DFT results

| Crystal | Space group | Method | Theoretical band gap [eV] | observed |
|---|---|---|---|---|
| ThCr2Si2-type BaPd2As2 | I4/mmm | PBEsol | 0.00 | band gap 0 eV (a metal, no gap) |